First-principles data

Formula, Symmetry, System, Functional, Result, experimental value
monoclinic Zn2(NH2)P, "C2, No. 5", -, r2SCAN, calculated min. direct gap 1.55 eV, -
rhombohedral EuHf(BO3)2, "R-3, No. 148", -, r2SCAN, density 6.15 g cm⁻³; energy above the convex hull of competing phases -9 meV atom⁻¹; cohesive energy Ec 6.96 eV per atom, -
tetragonal potassium tetrafluoronickelate(II), "I4/mmm, No. 139", -, HSE06, calculated energy gap 6.4 eV, -
MgNiP, P213, -, r2SCAN, density 4.16 g cm⁻³; energy above the convex hull of competing phases 139 meV atom⁻¹; cohesive energy Ec 3.78 eV per atom; density of states at the Fermi energy 0.23 per eV per atom, -
Cs2SiF6, Fm-3m, -, r2SCAN, density 3.86 g cm⁻³; energy above the convex hull of competing phases -87 meV atom⁻¹; cohesive energy Ec 4.69 eV per atom, -
Sc2PtIn, P4/mmm, -, r2SCAN, magnetic moment 0.0 μB per atom, -
trigonal NaCuSiF6, "P-31c, No. 163", -, r2SCAN, E_form -2.8 eV per atom, -
rhombohedral Ba5Mn2Te2F10, "R-3m, No. 166", -, r²SCAN+U, largest atom-resolved magnetic moment 4.44 Bohr magnetons; net magnetization 0.00 T; energetic preference for ferromagnetism over the lowest-lying alternative ordering -162 meV per magnetic atom, -
tetragonal NaRhPb4, "I4/mcm, No. 140", -, r2SCAN, density 9.77 g cm⁻³; energy above the convex hull of competing phases -5 meV atom⁻¹; cohesive energy Ec 3.13 eV per atom; density of states at the Fermi energy 0.31 per eV per atom, -
orthorhombic Pb2Mn7O9, "Immm, No. 71", -, r²SCAN+U, density 6.77 g cm⁻³; energy above the convex hull of competing phases 66 meV atom⁻¹; density of states at the Fermi energy 0.19 per eV per atom, -
Li2LuAlO4, I-42m, -, r2SCAN, calculated min. direct gap 5.74 eV, -
rhombohedral NaEuTi2O6, "R3, No. 146", -, r2SCAN, V/N 12 Å³/atom, -
NiSiS, P213, -, PBE, density 4.65 g cm⁻³; energy above the convex hull of competing phases 208 meV atom⁻¹; cohesive energy Ec 4.53 eV per atom, -
orthorhombic RbTi3O5N, "Immm, No. 71", -, r²SCAN+rVV10, magnetic moment 0.0 μB per atom, -
rhombohedral silver thioantimonite, "R3, No. 146", -, r2SCAN, E_form -0.2 eV per atom, "Ag3SbS3 (R3c): formation enthalpy -141 kJ/mol, or -0.2088 eV/atom (powder, 298 K, EMF with solid electrolyte)"
tetragonal FeOs2O6, "P42/mnm, No. 136", -, r²SCAN+U, magnetic moment 0.0 μB per atom, -
cubic Cs2NaWCl6, "Fm-3m, No. 225", -, r²SCAN+rVV10, largest atom-resolved magnetic moment 1.79 Bohr magnetons; net magnetization 0.00 T; energetic preference for ferromagnetism over the lowest-lying alternative ordering -7 meV per magnetic atom, -
monoclinic GeB2O3F2, "C2/m, No. 12", -, r²SCAN+D4, V/N 12 Å³/atom, -
orthorhombic RbOH·H2O, "Cmc21, No. 36", -, r²SCAN+rVV10, V/N 11 Å³/atom, -
orthorhombic CsCuO, "Cmcm, No. 63", -, PBE, V/N 27 Å³/atom, volume 25.60 Å³/atom (diffraction)
CsLaS2, R-3m, -, PBE, density 4.21 g cm⁻³; energy above the convex hull of competing phases -134 meV atom⁻¹; cohesive energy Ec 4.67 eV per atom, -
ZrVF6, Fm-3m, -, r2SCAN, largest atom-resolved magnetic moment 2.22 Bohr magnetons; net magnetization 0.00 T; energetic preference for ferromagnetism over the lowest-lying alternative ordering -6 meV per magnetic atom, -
orthorhombic FeCo3, "Immm, No. 71", transition: Curie, r²SCAN linear response, Curie-Weiss temperature from linear response 2723 K; magnon bandwidth from linear-response theory 1445 meV, -
monoclinic HgSnF8, "C2/m, No. 12", -, optB86b-vdW, E_form -1.7 eV per atom, -
Sr5LaFeO8, I4mm, -, r²SCAN+U, magnetic moment 0.0 μB per atom, -
monoclinic Tl2Ag2TeS, "Pm, No. 6", -, HSE06, calculated min. direct gap 1.24 eV, -
NaCaBi, P-62m, -, r²SCAN+rVV10, V/N 30 Å³/atom, -
monoclinic SrNiF5, "C2/m, No. 12", -, r²SCAN+U, calculated min. direct gap 2.05 eV, -
orthorhombic K2Hg3Te4, "C222, No. 21", -, HSEsol, V/N 34 Å³/atom, -
orthorhombic FePO3F, "Cmc21, No. 36", -, r²SCAN+U, density 3.57 g cm⁻³; energy above the convex hull of competing phases 22 meV atom⁻¹, -
monoclinic bismuth manganite, "Cc, No. 9", -, r²SCAN+U, magnetic moment 0.8 μB per atom, "BiMnO3 (phase not stated): saturation moment per atom 0.72 μB (bulk, low temperature, per perovskite unit cell)"
triclinic CoNi5Ir, "P1, No. 1", -, PBEsol+DMFT at 600 K with a fixed double counting, "proportion of states on the magnetic ions at the poorer edge of the DMFT band gap, defined as 0 if the gap is absent or set by a broad band 0.0 %", -